DFT results

| crystal | symmetry | case | theory | remark | result | lab value |
|---|---|---|---|---|---|---|
| KCs<sub>2</sub>Br<sub>3</sub> | P-3m1, #164 | - | rSCAN | - | calculated band gap 4.77 eV | - |
| In<sub>2</sub>IClBr<sub>4</sub> | P1, #1 | - | DFT (LDA) | doubtful | electron effective mass 0.31 m_e | - |
| La<sub>2</sub>EuO<sub>4</sub>I | P4/mmm, #123 | - | DFT-PBEsol | - | shear modulus (Hill average) 30.60 GPa; Young's modulus (Hill average) 78.16 GPa; elastic constant C11 147.2 GPa; elastic constant C12 53.20 GPa; elastic constant C13 26.54 GPa; elastic constant C33 67.84 GPa | - |
| Au<sub>3</sub>Na<sub>2</sub>KP<sub>2</sub> | R-3m, #166 | +4.5% shear deformation between [1-100] and [0001] | PET-MAD-S 1.6 (machine-learned potential) | without LO-TO splitting | highest zone-center phonon 340 cm-1 | - |
| Sc<sub>2</sub>GeMoO<sub>8</sub> | I-4, #82 | - | HSE03+SOC | - | calculated band gap 3.50 eV | - |
| ScTiNO2 | I212121 | on the lattice of YTiNO2 | DFT-HSE06 | - | mean distance to the nearest neighbour 2.042 Å; mean distance from the Sc site to its 5 nearest neighbours 2.203 Å | - |
| WVSi<sub>2</sub>C<sub>4</sub> | P3m1, #156 | - | MS-PBEl | - | formation energy 0.12 eV/atom | - |
| CaBa<sub>2</sub>Sb<sub>2</sub> | P-3m1, #164 | - | PET-MAD-S 1.6 (machine-learned potential) | - | shear modulus (Hill average) 13.34 GPa; Young's modulus (Hill average) 34.73 GPa; elastic constant C11 50.15 GPa; elastic constant C12 26.86 GPa; elastic constant C13 16.48 GPa; elastic constant C33 44.84 GPa | - |
| Ga<sub>3</sub>Zn<sub>3</sub>Pd<sub>2</sub>AgSr<sub>3</sub> | Cm, #8 | - | PET-MAD-S 1.6 (machine-learned potential) | - | transverse speed of sound in a polycrystal 1.958 km/s; elastic Debye temperature 229.2 K | - |
| Ga<sub>3</sub>ZnPt<sub>2</sub>Mg<sub>3</sub> | P-62m, #189 | - | GAM | - | volume 16.9 Å³/atom | - |
| SiO<sub>2</sub> (silicon(IV) oxide) | I-42d, #122 | - | DFT-PBEsol | - | calculated smallest direct gap 5.814 eV | SiO2 (P42/mnm): optical gap = 8.75 eV (single crystal, 290 K, optical absorption threshold) |
| Al<sub>2</sub>GaScN<sub>4</sub> | Pmm2, #25 | (001)-plane biaxial strain: -1% | DFT-PBEsol | without LO-TO splitting | highest zone-center phonon 698 cm-1 | - |
| HfSnSe2Te2 | C2/m | +2% biaxial strain in the (100) plane | mBEEF | - | density of states within about 0.2 eV of the Fermi level 0.399 states/eV per atom | - |
| Ca<sub>2</sub>Sr<sub>4</sub>P<sub>3</sub>At<sub>3</sub> | C2/m, #12 | - | DFT-PBEsol | - | static dielectric constant 12.6 | - |
| Sr2PtH4 | I4/mmm | - | SevenNet-l3i5 (machine-learned potential) | - | shear modulus (Hill average) 19.56 GPa; Young's modulus (Hill average) 49.40 GPa; elastic constant C11 69.28 GPa; elastic constant C12 24.72 GPa; elastic constant C13 15.05 GPa; elastic constant C33 65.15 GPa | - |
| Zn<sub>2</sub>PdLaSi | I4mm, #107 | - | optB88-vdW | - | formation energy -0.60 eV/atom | - |